SevenNet-l3i5 (machine-learned potential) run on tetragonal NiPd2WGe2 (space group P-4m2, #115), at 12 GPa finished: volume = 14.1 Å³/atom
MEAM (force field) run on tetragonal Fe4Co4Mn (space group I4/mmm, #139) finished: shear modulus (Hill average) = 56.71 GPa, Young's modulus (Hill average) = 154.2 GPa, elastic constant C11 = 289.1 GPa, elastic constant C12 = 93.60 GPa, elastic constant C13 = 160.3 GPa, elastic constant C33 = 248.2 GPa
BEEF-vdW run on hexagonal ScF3 (space group P6_3/mmc, #194), on the lattice of YF3 finished: hole mass (harmonic mean over directions) = 3.014 m_e
PBEsol+SOC run on orthorhombic PbSnOs (space group Ima2, #46) (remark: doubtful: it includes the strain energy of another functional's geometry) finished: energy of formation = 0.35 eV/atom
HSE06 hybrid DFT run on monoclinic Be3Hg2Se3Te2 (space group Cm, #8), -1% uniaxial strain along [010] finished: theoretical smallest direct gap = 1.300 eV, energy relative to the unstrained cell = 0.606 meV/atom, uniaxial stress, positive in tension = -0.773 GPa
MACE-MPA-0 (machine-learned potential) run on tetragonal NiCoLaAs2 (space group P4/nmm, #129) (remark: without LO-TO splitting) finished: top optical phonon = 250 cm-1
r2SCAN meta-GGA run on LaNi4Ag (space group F-43m) finished: energy of formation = -0.13 eV/atom
DFT (PBEsol) run on tetragonal CuBa2LiO4 (space group P4/mmm, #123) finished: elastic constant C33 = 172.0 GPa, elastic constant C44 = 48.57 GPa, Poisson's ratio (Hill average) = 0.307, longitudinal speed of sound in a polycrystal = 5.031 km/s, transverse speed of sound in a polycrystal = 2.653 km/s, elastic Debye temperature = 359.2 K
HSE06 hybrid DFT run on tetragonal VKCsF2Br4 (space group I-4m2, #119), on the lattice of CsRbVF2Br4 finished: mean distance to the nearest neighbour = 2.530 Å, mean distance from the K site to its 12 nearest neighbours = 3.778 Å
r2SCAN meta-GGA run on trigonal VW3Se3Te5 (space group P3m1, #156) finished: theoretical band gap = 0.00 eV
r2SCAN meta-GGA run on CdLa2MnO6 (space group R-3) finished: net moment = 0.30 μB/atom
r2SCAN+rVV10 run on orthorhombic Mn4NbTi3 (space group Pmmm, #47) finished: volume = 13.2 Å³/atom
DFT-LDA run on rhombohedral Ag4CdAs2 (space group R-3m, #166) finished: volume = 17.5 Å³/atom
DFT (PBEsol) run on cubic Ag3Fe (space group Pm-3m, #221) (remark: not the ground state; without LO-TO splitting) finished: top optical phonon = 190 cm-1
HSE06 hybrid DFT run on tetragonal BeLiNaGeSe4 (space group I-4, #82), -0.5% uniaxial strain along [001] finished: volume = 23.1 Å³/atom
TM run on monoclinic C2H4O2SSe (space group Pc, #7), at 3 GPa finished: mean electron mass = 0.88 m_e
r2SCAN meta-GGA run on MgLa3Mn (space group Pm-3m) finished: density = 5.486 g/cm³, mean distance to the nearest neighbour = 2.878 Å, lattice constant a = 5.315 Å, mean distance from the Mn site to its 6 nearest neighbours = 2.657 Å
r2SCAN meta-GGA run on cubic IrNbSi (space group F-43m, #216) finished: volume = 17.3 Å³/atom; vs lab value: IrNbSi (Pnma): volume = 14.76 Å³/atom (diffraction)
GW (G₀W₀@HSE06) run on monoclinic TaBiBa2O6 (space group C2/m, #12), +1.5% uniaxial strain along [001] finished: onset of strong absorption (10 per μm) = 4.464 eV, reflectance at 589 nm = 14.44 %, refractive index at 589 nm = 2.226, extinction coefficient at 589 nm = 0.000, refractive index at 193 nm = 2.781, extinction coefficient at 193 nm = 1.323
DFT (PBEsol) run on rhombohedral PtGa2SrO6 (space group R-3, #148) finished: elastic constant C13 = 51.85 GPa, elastic constant C33 = 153.3 GPa, elastic constant C44 = 29.66 GPa, median energy of the optical transitions = 6.923 eV, Poisson's ratio (Hill average) = 0.294, longitudinal speed of sound in a polycrystal = 5.390 km/s
rev-vdW-DF2 run on orthorhombic Se (space group C222_1, #20), -3% uniaxial strain along [010] finished: lattice constant a = 5.400 Å, lattice constant b = 8.657 Å, lattice constant c = 4.835 Å, density = 4.641 g/cm³, mean distance to the nearest neighbour = 2.304 Å, shortest distance from Se to its first shell of neighbours = 2.304 Å; vs lab value: unstrained Se (grey, P3121): density = 4.8 g/cm³ (298 K)
r2SCAN0 run on Cd2Hg4S3Se3 (space group P3m1), +3.6% biaxial strain in the (0001) plane finished: theoretical smallest direct gap = 1.164 eV
r2SCAN+D3(BJ) run on trigonal Sn3Ta2Te10 (space group P-3m1, #164), +1% biaxial strain in the (0001) plane finished: volume = 30.9 Å³/atom
HSE06 hybrid DFT run on orthorhombic Pb4CdSeTe4 (space group Imm2, #44) finished: energy of formation = -0.48 eV/atom